We ran rVV10 on NbWSe3Te (space group P3m1) and found that its lattice constant a is 3.477 Å and its lattice constant c is 13.42 Å.
When a Si-on-P substitution (Si_P) (next to 2 Al and 2 Ga) in Ga4Al4P3As5 (space group Pm) (1 in 6) is calculated with DFT (PBEsol), the lattice constant a is 6.800 Å, the lattice constant b is 3.951 Å, the lattice constant c is 13.05 Å, the mean distance from the doped site to its 4 nearest neighbours is 2.413 Å and the change in volume per atom is 0.614 %.
When MoSiC2 (space group P3m1) is calculated with r2SCAN meta-GGA, the lattice constant a is 3.115 Å and the lattice constant c is 10.99 Å.
When trigonal Te (space group P3221) (under +1.6% of biaxial strain in the (0001) plane) is calculated with rev-vdW-DF2, the lattice constant a is 4.464 Å and the lattice constant c is 5.935 Å. Experimentally, unstrained Te (A8 (Se type), hexagonal, P3121) has a = 4.457, c = 5.927 Å (298 K).
We ran DFT (PBE) on PtAuSn8 (space group C222) and found that its lattice constant a is 6.558 Å, its lattice constant b is 11.73 Å, its lattice constant c is 6.614 Å, its density is 8.758 g/cm³, its mean distance to the nearest neighbour is 2.838 Å and its shortest distance between two atoms is 2.827 Å.
When Ba3AlAs3 (space group Cmce) is calculated with DFT (PBE), the lattice constant a is 20.09 Å, the lattice constant b is 6.940 Å and the lattice constant c is 13.44 Å. In the lab, it shows a = 19.854 Å (single crystal, 200 K, single-crystal X-ray diffraction, on the paper's own axes).
When WMoN2 (space group P3m1) is calculated with DFT (PBEsol), the lattice constant a is 2.904 Å, the lattice constant c is 6.310 Å, the density is 11.09 g/cm³, the mean distance to the nearest neighbour is 1.978 Å and the shortest distance between two atoms is 1.968 Å.
When ZrSSe (space group P3m1) is calculated with PBE+D3(BJ), the lattice constant a is 3.686 Å, the lattice constant c is 5.886 Å, the density is 4.848 g/cm³, the mean distance to the nearest neighbour is 2.598 Å and the mean spacing of the layers is 5.886 Å.